Computed values

| compound | space group | theory | V/N [Å3/atom] | lab value |
|---|---|---|---|---|
| Sc3Cu4Ga4 | Immm | DFT (r2SCAN) | 16.0 | - |
| Au4Ag2Sr | I4/mmm, No. 139 | DFT (r2SCAN) | 20.3 | - |
| Ag4BaTe3 | P4/mmm, No. 123 | r2SCAN+rVV10 | 27.1 | - |
| CdAg2SiS4 | Pc, No. 7 | DFT (r2SCAN) | 22.3 | - |
| Nb6NaTe6Se2 | P-3, No. 147 | r2SCAN+rVV10 | 22.8 | - |
| Zr6O | P-31m | DFT (r2SCAN) | 20.5 | - |
| Ba2SrTeO6 | R-3 | r2SCAN+rVV10 | 15.7 | - |
| CaBa2C6O6N6 | R-3, No. 148 | DFT (r2SCAN) | 12.4 | volume 12.32 Å³/atom (153 K, diffraction) |